Task: estimate the r2SCAN result for NaInS$_2$ in Pmc2$_1$.
Answer: E$_f$ -1.1 eV per atom

Task: estimate the PBEsol result for NiAs-type PtSb in P6$_3$/mmc.
Answer: E$_f$ -0.4 eV per atom
Experimentally, it has a formation enthalpy of -105 kJ/mol (298.15 K, direct synthesis calorimetry).